## orthorhombic Al₂NbVO₈ in Pmma, No. 51, 2 + 2 superlattice
PET-MAD-S 1.6 (machine-learned potential) results
volume: 11.5 Å³/atom

## tetragonal GeO₂ in I4₁/amd, No. 141
LDA results
volume: 10.3 Å³/atom
measured: GeO2 (P42/mnm): volume = 9.26 Å³/atom (diffraction)

## cubic LiCoIrSi in F4̄3m, No. 216, 1 + 1 superlattice
HSE12s results
transverse speed of sound in a polycrystal: 3.589 km/s
elastic Debye temperature: 534.6 K

## tetragonal Ta₂W in P4/mmm, No. 123
r²SCAN+D3(BJ)-ATM results
volume: 17.1 Å³/atom

## tetragonal MoIr₂Ga in P4/mmm, No. 123
PBEsol results
energy of formation: -0.40 eV/atom

## MnNi4Cu3 in P4/mmm
PET-OMat-S (machine-learned potential) results
energy of formation: -0.02 eV/atom

## monoclinic AgGa₃AsPSe₂ in Pm, No. 6, 2 + 2 superlattice
r2SCAN results
remark: doubtful
hole mass (harmonic mean over directions): 0.223 m_e

## tetragonal BeAl₂Te₄ in I4̄, No. 82
PET-OMat-S+D3(BJ) (machine-learned potential) results
shear modulus (Hill average): 26.04 GPa
Young's modulus (Hill average): 64.16 GPa
elastic constant C11: 63.57 GPa
elastic constant C12: 31.39 GPa
elastic constant C13: 27.95 GPa
elastic constant C33: 58.17 GPa